Computed values

With GGA-PBEsol, we obtain for YAl3N4 in Pm-3m, cubic (lattice parameters set to YSc3N4 values) a mean nearest-neighbour distance of 2.292 Å and an average nearest-neighbor distance at the 6-coordinate Al site of 2.292 Å.
Experiment gives BN (P-6m2) an optical gap of 6.04 eV (deep-UV cryogenic micro-photoluminescence of the exciton). With HSE, we obtain for BN in P-6m2 (started as P-6m2) a calculated bandgap of 5.70 eV.
Calculations on Cs4BiTaCl12 in R-3m (-1% biaxial strain in the (0001) plane) with r²SCAN+D3(BJ)-ATM (remark: doubtful: the result may have an error that comes from the set-up or the analysis) yield an electron effective mass of 3.66 m_0.
With EAM (force field), we obtain for TaMoCo3Ni3 in Pm, monoclinic ((001) plane strained biaxially by -1.5%) an average volume per atom of 12.1 Å3/atom.
With PBE0, we obtain for WSTe in P-3m1 a calculated bandgap of 1.28 eV.
Experimentally, YAlO3 (Pnma) has a static permittivity of 16 (300 K, at 10 GHz). Calculations on YAlO3 in P3m1, trigonal with PBE+D3(BJ) yield a static dielectric constant of 12.8.
With PET-OMAD-S (machine-learned potential), we obtain for ZnTe (-0.8% [001] uniaxial strain) an E_strain of 0.189 meV atom⁻¹ and a uniaxial normal stress (compression negative) of -0.292 GPa.
In experiments on BP (F-43m), the smallest direct gap is 4.25 eV (film, photo- and electroreflectance). With PW91, we obtain for BP in F-43m, cubic (lattice parameters set to BAs values) a calculated direct band gap of 3.241 eV.